DFT results

crystal & symmetry & system & method & mean atomic volume [Å³/atom] & lab value \\
\hline
Nb$_{15}$MoB$_{16}$ & No. 35 & - & r2SCAN meta-GGA & 11 & - \\
MnFe$_{5}$Al$_{6}$ & No. 12 & - & r2SCAN meta-GGA & 13 & - \\
Zr$_{14}$Al$_{28}$C$_{35}$N & No. 146 & non-spin-polarized & r2SCAN meta-GGA & 12 & - \\
K$_{4}$CaBr$_{6}$ & No. 167 & - & r²SCAN+rVV10 & 33 & - \\
Ti$_{7}$Sn$_{3}$O$_{20}$ & No. 65 & - & r2SCAN meta-GGA & 11 & - \\
Ca$_{3}$Ni$_{2}$O$_{7}$ & No. 36 & - & r2SCAN meta-GGA & 11 & - \\
Ca2Au3As & Cmce & - & r2SCAN meta-GGA & 22 & - \\
K$_{2}$ZnGeTe$_{4}$ & No. 121 & - & r²SCAN+rVV10 & 31 & - \\
Pd$_{4}$Au$_{3}$Bi & No. 139 & - & r2SCAN meta-GGA & 17 & - \\
Mg2CdS3 & Cmc21 & - & r²SCAN+rVV10 & 23 & - \\
Cu$_{2}$CdSnSe$_{3}$S & No. 8 & - & r2SCAN meta-GGA & 24 & - \\
Rb$_{16}$Hg$_{7}$NiF$_{32}$ & No. 47 & - & r²SCAN0 & 20 & - \\
Gd2Cu & I4/mmm & - & r2SCAN meta-GGA & 25 & - \\
Ag$_{7}$CuGa$_{8}$Se$_{8}$S$_{8}$ & No. 1 & - & r²SCANh & 23 & - \\
Ti6BN3 & P21/m & - & r2SCAN meta-GGA & 11 & - \\
Tl$_{3}$VSe$_{4}$ & No. 217 & - & r2SCAN meta-GGA & 30 & - \\
Al$_{31}$ReO$_{48}$ & No. 146 & - & r2SCAN meta-GGA & 9 & - \\
NbTe2 & P-6m2 & - & rev-vdW-DF2 & 26 & NbTe2 (C2/m): volume 26.20 Å³/atom (diffraction) \\
NaHoHf$_{2}$O$_{6}$ & No. 44 & - & r²SCAN+rVV10 & 13 & - \\
double perovskite Ba2YBiO6 & Fm-3m & - & r²SCAN+rVV10 & 16 & volume 15.73 Å³/atom (diffraction) \\
Sr23Ni24TiO72 & P1 & - & r²SCAN+U & 12 & - \\
MgZr$_{3}$O & No. 63 & - & r2SCAN meta-GGA & 19 & - \\
Sn3WO6 & C2/c & - & HSE06 hybrid DFT & 17 & - \\
MgNb2B6 & P6/mmm & - & r2SCAN meta-GGA & 9 & - \\